Calculated properties

tetragonal C5Hf3NV3 (P4/mmm)
functional: HSE12
theoretical band-gap energy: 0.00 eV

orthorhombic LaPt2Y (Amm2), (001) biaxial strain, ε = +0.8%
functional: MACE-MPA-0 (machine-learned potential)
remark: without LO-TO splitting
maximum zone-center phonon frequency (no LO-TO splitting): 131 1/cm

In3Al4P4As3 (R3m), on the lattice of In3Al4P4Sb3
functional: HSE12
theoretical band-gap energy: 1.17 eV

tetragonal CuRh (P4mm)
functional: r2SCAN
formation enthalpy: 0.07 eV atom⁻¹

tetragonal Ba2Ca6La3Sr (I4mm), biaxially strained by +3% in the (110) plane, cell otherwise fixed
functional: HSE06
electronic density of states near the Fermi level (within about 0.4 eV): 1.201 states/eV per atom
energy relative to the unstrained structure: 8.746 meV/atom
average in-plane stress (tensile positive): 0.941 GPa

monoclinic Cu2HgSeSiTe3 (Cm)
functional: PET-OMAD-S (machine-learned potential)
lowest zone-centre optic mode frequency (negative when imaginary): 28.39 1/cm

tetragonal AgAl2CuSe4 (I-42m)
functional: HISS
theoretical band-gap energy: 2.32 eV

cubic ErMg2 (Fd-3m)
functional: SevenNet-l3i5 (machine-learned potential)
remark: without LO-TO splitting
maximum zone-center phonon frequency (no LO-TO splitting): 341 1/cm

ScBiSbInO6 (R3), at 8 GPa
functional: PBEsol
theoretical smallest valence-to-conduction band gap at the same k-point: 2.669 eV

rock-salt HfN (Fm-3m), -1.2% uniaxial strain along [111]
functional: LAK
electronic density of states near the Fermi level (within about 0.2 eV): 0.295 states/eV per atom
average band velocity magnitude at E_F: 11.01 10⁵ m/s

Ba4PBiO (I4mm)
functional: r2SCAN
atomic volume: 35.2 Å^3/atom

Cd4Zn2Se3STe2 (C2)
functional: SevenNet-l3i5 (machine-learned potential)
atomic volume: 29.1 Å^3/atom

tetragonal As2HfPtSr (I-4m2)
functional: PBEsol
VRH shear modulus G: 16.32 GPa
VRH-averaged elastic modulus E: 45.55 GPa
second-order elastic constant C11: 114.8 GPa
second-order elastic constant C12: 82.16 GPa
second-order elastic constant C13: 48.95 GPa
second-order elastic constant C33: 86.10 GPa

In4AlAs3Sb2 (R3m), -0.75% biaxial strain in the (0001) plane
functional: r2SCAN
lowest zone-centre optic mode frequency (negative when imaginary): 28.59 1/cm

HgScAu2Si2 (P-6m2)
functional: r2SCAN
lowest zone-centre optic mode frequency (negative when imaginary): 58.30 1/cm

orthorhombic NbRu3 (Pmm2)
functional: r2SCAN
electronic density of states near the Fermi level (within about 0.2 eV): 0.980 states/eV per atom
average band velocity magnitude at E_F: 3.912 10⁵ m/s
intraband plasma frequency ω_p (isotropic average): 6.021 eV
direction-averaged ρλ: 6.947 10⁻¹⁶ Ω m²
relative energy E_rel (reference: P63/mmc structure): 61.05 meV/atom

Na2HOCl (P21/m)
functional: OFR2
atomic volume: 14.6 Å^3/atom

K2MgTiTe4 (I-42m)
functional: HSE06
remark: without LO-TO splitting
maximum zone-center phonon frequency (no LO-TO splitting): 292 1/cm

hexagonal strontium telluride (P63/mmc)
functional: DD-r²SCANH
theoretical band-gap energy: 3.22 eV
measured: SrTe (Fm-3m): smallest direct gap = 3.6 eV (optical spectroscopy)

Fr2MnI2Cl4 (I4/mmm), +1% biaxial strain in the (001) plane
functional: PBEsol
magnetic moment: 0.33 μ_B/atom

rhombohedral GeI3Tl (R-3)
functional: PBEsol
remark: without LO-TO splitting
maximum zone-center phonon frequency (no LO-TO splitting): 145 1/cm

trigonal F6LiTiTl (P312)
functional: HSE06
remark: without LO-TO splitting
maximum zone-center phonon frequency (no LO-TO splitting): 606 1/cm

tetragonal Mo3TaW (I4mm)
functional: LAK
electronic density of states near the Fermi level (within about 0.2 eV): 0.324 states/eV per atom

trigonal AlCTiW (P-3m1)
functional: optB88-vdW
formation enthalpy: -0.45 eV atom⁻¹

MgHfZnGa (Pmmm), +2.25% biaxial strain in the (010) plane
functional: AM05
theoretical band-gap energy: 0.00 eV

GeBiTe3 (R-3), +3% uniaxial strain along [1-100]
functional: DD-r²SCANH
theoretical band-gap energy: 0.76 eV

trigonal AuPd2Sn2 (P3m1)
functional: r2SCAN
formation enthalpy: -0.36 eV atom⁻¹

tetragonal BaBi4Cs4Sr3 (I-42m)
functional: HSE06
remark: without LO-TO splitting
maximum zone-center phonon frequency (no LO-TO splitting): 132 1/cm

trigonal Ba3O9Sn2Zr (P-3m1)
functional: HSE06
theoretical band-gap energy: 4.49 eV

orthorhombic AgAlB4 (Immm)
functional: SevenNet-l3i5 (machine-learned potential)
remark: without LO-TO splitting
maximum zone-center phonon frequency (no LO-TO splitting): 831 1/cm

tetragonal indium monoselenide (I4/mmm)
functional: LDA
electronic density of states near the Fermi level (within about 0.2 eV): 0.304 states/eV per atom
average band velocity magnitude at E_F: 3.859 10⁵ m/s

rhombohedral gallium(II) sulfide (R-3m)
functional: BEEF-vdW
remark: without LO-TO splitting
maximum zone-center phonon frequency (no LO-TO splitting): 348 1/cm
measured: GaS (3R rhombohedral R-3m): highest zone-centre phonon = 362 cm⁻¹ (film, Raman)